Simulation summary

1. Cd2TeSe in #99: rev-vdW-DF2 average volume per atom 25.7 A^3/atom
2. Zn3Ga2O6 in #160, +1% biaxial strain parallel to (0001): PBE (0001) out-of-plane strain -0.759 %
3. In2AlGaO6 in R3, -2% biaxial strain in the (0001) plane: PBE average volume per atom 10.8 A^3/atom
4. Ga5P4As in #8: GFN1-xTB (tight binding) (remark: without LO-TO splitting) ω_max(Γ) 335 cm-1
5. GeSi5N8 in #6, +2.4% biaxial strain in (010), no Poisson relaxation: GFN1-xTB (tight binding) electron effective mass m* 0.90 m_0
6. cubic perovskite STO, uniaxially strained by -0.5% along [001]: AM05 average volume per atom 11.9 A^3/atom; vs measured: unstrained SrTiO3 (Pm-3m): volume 11.85 Å³/atom (diffraction)
7. Rh2O3 in R-3c, +3% biaxial strain in the (0001) plane, other dimensions held: PBEsol electron effective mass m* 2.08 m_0
8. CdGeTi2O6 in R3: PBE average volume per atom 12.5 A^3/atom
9. GaAlPAs in #25: PBEsol (remark: without LO-TO splitting) ω_max(Γ) 422 cm-1
10. PbMo5Ge6 in P3m1: PBEsol electronic DOS in a window of about ±0.4 eV centered on the Fermi energy 0.610 states/eV per atom
11. Ta4WC5 in R-3m, +1.5% biaxial strain in the (0001) plane: MACE-MPA-0 (machine-learned potential) strain energy per atom 9.031 meV/atom, average in-plane stress (tensile positive) 8.572 GPa
12. PtReSe4 in P3m1, at 3 GPa: rev-vdW-DF2 electronic DOS in a window of about ±0.2 eV centered on the Fermi energy 0.570 states/eV per atom, spin polarisation near the Fermi level 74.90 %, maximum spin magnetic moment on a single atom 0.835 μB
13. Ge4TeS3Se4 in #156, same cell size and shape as Pt4TeS3Se4: LDA electronic DOS in a window of about ±0.4 eV centered on the Fermi energy 0.413 states/eV per atom
14. InGaAsSb in Pmm2: PET-OMat-S (machine-learned potential) incompressibility 45 GPa
15. TaWCrC in #164: WC theoretical band gap 0.00 eV
16. TaMoC2 in #12: MACE-MPA-0 (machine-learned potential) (remark: without LO-TO splitting) ω_max(Γ) 663 cm-1